We ran PBEsol on Ru2LaGeSi (I4mm, no. 107) (on the lattice of LaCo2GeSi) and found that its ρ(300 K) is 18.8 μΩ-cm.

We ran B3LYP+SOC on ordered PbS0.25Se0.25Te0.5 (R-3m, no. 166) and found that its average volume per atom is 33.0 Å³ per atom.

When SnZnCu2O4 (C2/m, no. 12) is calculated with HSEsol, the calculated VBM–CBM gap is 1.76 eV.

We ran HSE06 on ordered In0.25Ga0.75P0.25Sb0.75 (Pmm2, no. 25) (on the lattice of InAl3PSb3) and found that its lowest optical-branch frequency at the BZ center (negative for an imaginary mode) is 42.24 cm^-1.

In the lab, Cl (Cmce) at ambient pressure shows a volume of 29.05 Å³/atom (diffraction). We ran optB86b-vdW on Cl (Cmce, no. 64) (at 8 GPa) and found that its average volume per atom is 19.2 Å³ per atom.

As measured, unstrained SnMnCu2Se4 (kesterite, I-4) has a band gap of 0.88 eV (direct). We ran HSE06 on stannite-type SnMnCu2Se4 (+1% biaxial strain in the (001) plane) (remark: doubtful) and found that its calculated VBM–CBM gap is 0.72 eV.

We ran PBEsol on Al2BeSiP4 (I-42m, no. 121) and found that its average volume per atom is 18.5 Å³ per atom.

When Ag2BeGeSe4 (I-42m, no. 121) is calculated with HSE06, the average volume per atom is 23.1 Å³ per atom.

When CoMn (Pmma, no. 51) (+1% biaxial strain in the (001) plane) is calculated with PBEsol, the DOS near EF (about ±0.2 eV) is 1.033 states/eV per atom, the mean magnitude of the group velocity on the Fermi surface is 2.698 10⁵ m/s, the strain energy per atom is 4.173 meV per atom and the mean in-plane stress σ∥ (positive = tensile) is 6.325 GPa.

We ran MACE-MPA-0 (machine-learned potential) on Ba3GeS4O (R3m) and found that its lowest optical-branch frequency at the BZ center (negative for an imaginary mode) is 44.56 cm^-1.

We ran PBEsol+D3(BJ) on MgCdHg2Te4 (Pm) and found that its calculated minimum vertical band gap is 0.683 eV.

We ran rMS-RPBEl on SrIn5 (F-43m) (remark: doubtful: it includes the strain energy of another functional's geometry) and found that its ΔEf is -0.20 eV per atom.

As measured, unstrained Cu (Fm-3m) has a band gap of 0 eV (a metal, no gap). When Cu (Fm-3m, no. 225) (+5.4% shear strain between [001] and [110]) is calculated with AM05, the calculated VBM–CBM gap is 0.00 eV.

When Bi2Sr3O8 (R-3m, no. 166) is calculated with PBEsol (remark: without LO-TO splitting), the highest optical phonon frequency at Γ is 716 cm^-1.

When As2OSeS (P1) is calculated with r2SCAN, the calculated VBM–CBM gap is 0.97 eV.

We ran PET-OMat-S (machine-learned potential) on In2CuLiSe4 (I-42m, no. 121) and found that its Voigt–Reuss–Hill shear modulus is 18.04 GPa, its Young's modulus (Voigt–Reuss–Hill average) is 47.22 GPa, its elastic constant C11 is 57.24 GPa, its elastic constant C12 is 35.80 GPa, its elastic constant C13 is 32.89 GPa and its elastic constant C33 is 53.72 GPa.